Simulation summary

LuNiGa intermetallic (No. 62) by DFT-PBE → heat of formation -0.66 eV per atom
β-GaS (P63/mmc) by DFT-HSE06 → calculated Eg^dir 2.687 eV [observed: smallest direct gap 2.79 eV (powder, diffuse reflectance)]
YNi₂Al₃ intermetallic (No. 191), under biaxial strain of -1.5% in the (112̄0) plane by DFT-PBE (remark: doubtful: the average over energy may be far from the value at the Fermi level itself, and can even change the other way) → density of states within about 0.4 eV of the Fermi energy 0.478 states/eV per atom
ordered Hf₀.₂₅Zr₀.₂₅Ti₀.₅O₂ (No. 35), ε_[100] = +0.5%, uniaxial by DFT-PBEsol (remark: without LO-TO splitting) → highest Γ-point phonon frequency 783 cm-1
tungsten gallium telluride (W₄GaTe₈) (No. 216) by r2SCAN+rVV10 (remark: doubtful: the average over energy may be far from the value at the Fermi level itself, and can even change the other way) → density of states within about 0.4 eV of the Fermi energy 0.393 states/eV per atom
HfSSe, 2D sheet, uniaxial strain of +1.6% parallel to the shortest primitive vector by DFT-HSE06 → electron affinity χ 4.80 eV
cadmium mercury selenide (CdHg₅Se₆) (No. 6) by DFT-PBE → heat of formation -0.28 eV per atom
rhombohedral NbKO₃, ε_[112̄0] = -1.6%, uniaxial by DFT-PBE → lattice parameter c 7.076 Å, volumetric mass density 4.468 g/cm3, mean nearest-neighbor separation 2.066 Å, shortest O–X distance (X in the first shell) 1.855 Å, maximum first-shell O–neighbour separation r_max 1.922 Å, mean transverse normal strain 0.725 % [observed: unstrained NbKO3 (distorted perovskite, Amm2): density 4.62 g/cm³]
yttrium scandium indium nitride (YSc₃InN₅) (No. 44), at 5 gigapascals by DFT-r2SCAN → mean atomic volume 12.1 Å³/atom
V₃S₂Se₄, 2D sheet by DFT (LDA) (remark: doubtful) → workfunction 5.22 eV
ordered PtRuGe₀.₅Si₁.₅ (No. 6), under biaxial strain of +1.5% in the (001) plane by DFT-PBE → E(ε) − E(0) 5.832 meV atom⁻¹, direction-averaged in-plane stress σip (positive for tension) 4.195 GPa
Pd3Ni3GeSi2 (P-6), +1% biaxial strain in the (0001) plane by SevenNet-l3i5 (machine-learned potential) → E(ε) − E(0) 1.085 meV atom⁻¹, direction-averaged in-plane stress σip (positive for tension) 1.302 GPa
lanthanum iridium germanide (LaIrGe₃) (No. 107), at 6 gigapascals by DFT-PBE → lowest ω_opt(Γ) (< 0 if imaginary) 95.38 cm-1
cesium rubidium bismuth fluoride (Cs₂RbBiF₆) (No. 225) by DFT-PBEsol → mean atomic volume 23.9 Å³/atom [observed: volume 22.96 Å³/atom (diffraction)]
tin lead sulfide (SnPbS₄) (No. 82) by DFT (LDA) → heat of formation -0.19 eV per atom
TlCsIBr (No. 123) by PET-MAD-S 1.6 (machine-learned potential) → polycrystalline shear modulus in the Voigt-Reuss-Hill approximation 5.38 GPa, Young's modulus (Voigt–Reuss–Hill average) 14.12 GPa